Calculated properties

crystal  symmetry  system  experimental value  theory  remark  result
PbCdSe$_2$  No. 166  -  -  DFT-PBE  -  m$_e$* 0.20 m_e
rocksalt NaCl  No. 225  -  NaCl (Fm-3m): highest zone-centre phonon 164 cm⁻¹ (film, far-infrared transmission)  DFT-PBEsol  without LO-TO splitting  highest optical phonon frequency at Γ 171 cm^-1
zinc-blende AlP  F-43m  +1.6% biaxial strain in the (110) plane  -  DFT (LDA)  -  E$_{strained}$ − E$_{unstrained}$ 5.794 meV per atom; mean in-plane stress (negative in compression) 2.865 GPa
fcc Au  -  (110)-plane biaxial strain: +3%, cell clamped out of plane  unstrained Au (Fm-3m): plasma energy 9.01 eV (unscreened Drude value)  DFT-PBEsol  -  density of electronic states g(E) within roughly 0.2 eV on either side of the Fermi level 0.295 states/eV per atom; average band velocity magnitude at E$_F$ 13.13 10⁵ m/s; directionally averaged bare plasma frequency 8.669 eV; ρ$_{0λ}$ averaged over transport directions 8.720 10⁻¹⁶ Ω m²; mean in-plane stress (negative in compression) 9.127 GPa
Sc$_3$YN  No. 221  -  -  DFT (LDA)  -  calculated VBM–CBM gap 0.00 eV
ZrVC$_2$  No. 166  -  -  AM05  -  calculated VBM–CBM gap 0.00 eV
GaAl3N4  I-42m  -4.5% biaxial strain in the (100) plane, other dimensions held  -  AM05  doubtful  m$_e$* 0.37 m_e
ordered Sc$_{0.5}$In$_{0.5}$N  No. 122  -  -  DFT-PBEsol  -  optical birefringence (extraordinary minus ordinary) 0.012
Be$_3$CdTe$_4$  No. 215  -  -  DFT-PBEsol  -  transverse sound velocity v$_t$ of the polycrystalline aggregate 2.280 km s⁻¹; θ$_D$^el 258.9 K
NaPF6  Fm-3m  -  -  DFT-PBEsol  without LO-TO splitting  highest optical phonon frequency at Γ 813 cm^-1
YScGaN$_3$  No. 156  biaxial ε$_∥$ = -0.75%, (0001) plane  -  DFT-PBEsol  -  v$_L$ (polycrystal) 7.378 km s⁻¹; transverse sound velocity v$_t$ of the polycrystalline aggregate 3.860 km s⁻¹; θ$_D$^el 570.3 K
CdAs$_2$  No. 98  biaxial ε$_∥$ = -0.8%, (001) plane  -  DFT-PBEsol  without LO-TO splitting  highest optical phonon frequency at Γ 254 cm^-1